Simulation summary

DFT (PBEsol) predicts that Zr4TaC5 [I4/mmm, No. 139] has a unit cell dimension a of 3.267 Å, a length of lattice vector c of 23.07 Å, a mass density of 8.169 g/cm³, a nearest-neighbor distance averaged over all atoms of 2.272 Å and a shortest interatomic distance d_min of 2.215 Å. DFT (r2SCAN) predicts that the point defect Ca_Sr in SrAg2Ga [R-3m, No. 166] (12.5% Ca doping) has a unit cell dimension a of 4.571 Å, a length of lattice vector c of 16.02 Å, an average distance from the impurity site to the 14 nearest atoms of 3.504 Å and a relative change in volume per atom of -1.065 %. DFT (r2SCAN) gives the point defect Nb_Mo in C15 ZrMo2 (6.25% Nb doping) a unit cell dimension a of 7.612 Å, an average distance from the impurity site to the 6 nearest atoms of 2.718 Å and a relative change in volume per atom of 0.472 %. DFT (PBE) gives the point defect Sb_Ge in GeSi3 [R-3, No. 148] (substituted fraction x = 1/8) a unit cell dimension a of 9.640 Å, a length of lattice vector c of 5.840 Å, an average distance from the impurity site to the 4 nearest atoms of 2.654 Å and a relative change in volume per atom of 1.504 %. DFT (PBEsol) gives the point defect Pb_Tl in Pt5TlSi [P4/mmm, No. 123] (+2.25% biaxial strain in the (001) plane (indexed on the ordered cell), 1 in 4) a unit cell dimension a of 4.048 Å, a length of lattice vector c of 6.970 Å, an average distance from the impurity site to the 12 nearest atoms of 2.897 Å and a relative change in volume per atom of 0.184 %. DFT (PBEsol) predicts that NiFe [R-3m, No. 166] has a unit cell dimension a of 2.472 Å, a length of lattice vector c of 12.21 Å, a mass density of 8.829 g/cm³, a nearest-neighbor distance averaged over all atoms of 2.472 Å and a shortest interatomic distance d_min of 2.472 Å. When NiFe (tetrataenite, P4/mmm) is measured, the density is 8.275 g/cm³ (calculated from cell). rVV10 gives the point defect Hf_Mo in WMoSTe3 [P3m1, No. 156] (substituted fraction x = 1/4) a unit cell dimension a of 3.551 Å, a length of lattice vector c of 13.67 Å, an average distance from the impurity site to the 6 nearest atoms of 2.712 Å and a relative change in volume per atom of 2.353 %. DFT (PBE) gives L10 NiZn [P4/mmm, No. 123] a unit cell dimension a of 2.709 Å, a length of lattice vector c of 3.278 Å, a mass density of 8.563 g/cm³, a nearest-neighbor distance averaged over all atoms of 2.521 Å and a shortest interatomic distance d_min of 2.521 Å. In the lab, it shows a = 2.747, c = 3.19 Å (β1, CuAu (L1_0) type, at 50 at.% Ni, X-ray diffraction). DFT (PBE) gives Pd2Ni3 [C2/m, No. 12] a unit cell dimension a of 8.763 Å, a cell length b of 2.668 Å, a length of lattice vector c of 6.447 Å, a mass density of 10.09 g/cm³, a nearest-neighbor distance averaged over all atoms of 2.546 Å and a ∠(a, c) of the conventional cell of 121.9 deg. DFT (r2SCAN) gives NaMgF3 [Pnma] a unit cell dimension a of 5.468 Å, a cell length b of 7.590 Å, a length of lattice vector c of 5.294 Å, a mass density of 3.153 g/cm³, a nearest-neighbor distance averaged over all atoms of 2.032 Å and a shortest interatomic distance d_min of 1.972 Å. In experiments on it, a = 5.484, b = 7.651, c = 5.345 Å (200 K, diffraction, on the paper's own axes) and the density is 3.058 g/cm³ (neighborite, perovskite type, Pcmn, X-ray density). DFT (PBEsol) gives the point defect Ta_Nb in NbSi2C3 [I-4m2, No. 119] (substituted fraction x = 1/5) a unit cell dimension a of 3.161 Å, a length of lattice vector c of 13.91 Å, an average distance from the impurity site to the 4 nearest atoms of 2.066 Å and a relative change in volume per atom of 0.020 %. r2SCAN+D3(BJ) gives HfSnS4 [P3m1, No. 156] a unit cell dimension a of 3.639 Å and a length of lattice vector c of 11.89 Å. DFT (PBE) gives a sheet of BiSbSeTe2 a unit cell dimension a of 4.281 Å, a cell length b of 7.436 Å and a vertical distance between the top and bottom atoms of 7.227 Å. DFT (r2SCAN) predicts that Si7Ge [P-43m] has a unit cell dimension a of 5.476 Å. DFT (PBE) gives Ni substituting for Co in Mg2CoO4 [Fd-3m] (1 in 4) a unit cell dimension a of 8.409 Å, an average distance from the impurity site to the 4 nearest atoms of 1.858 Å and a relative change in volume per atom of 0.061 %. DFT (PBE) gives Pb3CdS4 [R-3m, No. 166] a unit cell dimension a of 4.159 Å, a length of lattice vector c of 40.71 Å, a mass density of 7.046 g/cm³, a nearest-neighbor distance averaged over all atoms of 2.916 Å and a shortest interatomic distance d_min of 2.809 Å. DFT (PBEsol) predicts that the point defect Se_Sb (site 1 of 5) in In4Al2PSb5 [P3m1, No. 156] (substituted fraction x = 1/15) has a unit cell dimension a of 4.431 Å, a length of lattice vector c of 21.88 Å, an average distance from the impurity site to the 4 nearest atoms of 2.701 Å and a relative change in volume per atom of -0.475 %. DFT (r2SCAN) predicts that a sheet of Ga2TeSe has a unit cell dimension a of 3.934 Å and a vertical distance between the top and bottom atoms of 4.844 Å. DFT (PBEsol) gives CsRbMnF6 [F-43m] a unit cell dimension a of 8.691 Å. DFT (PBE) predicts that Ga substituting for Co in CoCl2 [I-42d] (1 in 10) has a unit cell dimension a of 5.825 Å, a length of lattice vector c of 9.933 Å, an average distance from the impurity site to the 4 nearest atoms of 2.244 Å and a relative change in volume per atom of 1.025 %. DFT (PBEsol) predicts that MoCr3B4 [Amm2] has a unit cell dimension a of 5.890 Å, a cell length b of 2.969 Å and a length of lattice vector c of 7.961 Å. DFT (r2SCAN) gives Ge7Si5 [Cm, No. 8] a unit cell dimension a of 14.62 Å, a cell length b of 3.924 Å, a length of lattice vector c of 9.380 Å and a ∠(a, c) of the conventional cell of 106.1 deg. DFT (PBEsol) gives a free-standing 2D crystal of Hf2ZrSe3Te3 a unit cell dimension a of 3.759 Å, a cell length b of 19.84 Å and a vertical distance between the top and bottom atoms of 3.675 Å. DFT (PBEsol) gives Cd2Zn3SeTe4 [Cm, No. 8] a unit cell dimension a of 7.534 Å, a cell length b of 4.350 Å and a length of lattice vector c of 18.01 Å. DFT (PBEsol) gives the point defect Sn_Nb in Li2TaNbO6 [R3, No. 146] (substituted fraction x = 1/4) a unit cell dimension a of 5.148 Å, a length of lattice vector c of 13.85 Å, an average distance from the impurity site to the 6 nearest atoms of 2.056 Å and a relative change in volume per atom of 0.791 %. DFT (PBE) predicts that the point defect Zr_Ti in TiNbCN [R3m, No. 160] (substituted fraction x = 1/7) has a unit cell dimension a of 3.106 Å, a length of lattice vector c of 15.36 Å, an average distance from the impurity site to the 6 nearest atoms of 2.240 Å and a relative change in volume per atom of 1.944 %. PBE+D3(BJ) gives the point defect I_Te (site 3 of 4) in Nb3VSe4Te4 [P3m1, No. 156] (25% I doping) a unit cell dimension a of 3.508 Å, a length of lattice vector c of 25.48 Å, an average distance from the impurity site to the 3 nearest atoms of 2.794 Å and a relative change in volume per atom of 1.028 %. DFT-LDA predicts that ScCdInO4 [R3m] has a unit cell dimension a of 3.415 Å and a length of lattice vector c of 27.45 Å. DFT (PBEsol) predicts that the point defect Sc_Y (next to 4 Mg and 8 Y) in MgY2 [R32, No. 155] (substituted fraction x = 1/16) has a unit cell dimension a of 5.889 Å, a length of lattice vector c of 16.71 Å, an average distance from the impurity site to the 12 nearest atoms of 3.371 Å and a relative change in volume per atom of -1.167 %. DFT (PBEsol) predicts that ZrSi3O8 [C2, No. 5] has a unit cell dimension a of 7.476 Å, a cell length b of 7.612 Å and a length of lattice vector c of 7.532 Å. DFT (PBE) gives Cr substituting for Fe in V2MnFe [P4/mmm] (12.5% Cr) a unit cell dimension a of 2.875 Å, a length of lattice vector c of 5.733 Å, an average distance from the impurity site to the 8 nearest atoms of 2.486 Å and a relative change in volume per atom of 0.020 %. DFT (r2SCAN) predicts that the point defect B_Si (site 7 of 10) in GeCSi10 [P1, No. 1] (substituted fraction x = 1/30) has a unit cell dimension a of 3.713 Å, a cell length b of 7.411 Å, a length of lattice vector c of 8.317 Å, an average distance from the impurity site to the 4 nearest atoms of 2.082 Å and a relative change in volume per atom of -2.629 %.